First-principles data

## t-zirconium oxide, (100) surface, 3.6 Å film
HSE results
ionization potential (IP): 7.27 eV

## B3 aluminum antimonide
RPBE+D3 results
incompressibility: 53 GPa
observed: bulk modulus 58.2 GPa

## BiSbSeTe2, Cl substituting for Se in a sheet, 1 in 4
GGA-PBE results
remark: doubtful
net μ_spin per cell: 0.274 μ_B
highest spin magnetic moment among all atomic sites: 0.018 μ_B

## ferroelectric lithium tantalate, (11-20) surface, 10.3 Å film
HSE06@PBE results
calculated bandgap energy: 5.31 eV
observed: bulk LiTaO3 (R3c): band gap 4.71 eV (UV absorption edge)

## CoRhFe2 (P4/mmm), (110) surface, 8.2 Å film
GGA-PBEsol results
surface formation energy: 2.41 J/m2

## MoPt2-type Ni2V, (010) surface, 8.8 Å film
GGA-PBEsol results
mean NN distance: 2.459 Å
z_max − z_min of the slab's atomic positions: 7.041 Å
minimum nearest-neighbour distance: 2.427 Å

## Ga3AlP3As (R3m)
revPBE results
calculated width of the largest electronic gap close to E_F: 1.317 eV
calculated HOMO-LUMO energy gap ΔE_HL: 1.317 eV

## niobium diboride (Cmmm)
rev-vdW-DF2 results
electronic DOS in a window of about ±0.4 eV centered on the Fermi energy: 0.326 states/eV per atom